Compound	Symmetry	System	experimental value	Method	Average volume per atom [Å³/atom]
Ba$_{4}$Pt$_{2}$AuZn	P$\bar{6}$m2	ε$_{biax}$ = +2.4% in the (11$\bar{2}$0) plane	-	DFT-HSE06	41
C4H5NO3	P212121	at 2 GPa	C4H5NO3 (P212121) at ambient pressure: volume = 9.60 Å³/atom (295 K, diffraction)	r2SCAN+D3(BJ)	8
Nb5W4Ta	P4/mmm	-	-	r2SCAN+rVV10	17
Ga$_{3}$Al$_{2}$P$_{4}$Bi	R3m	-	-	PET-MAD-S 1.6 (machine-learned potential)	22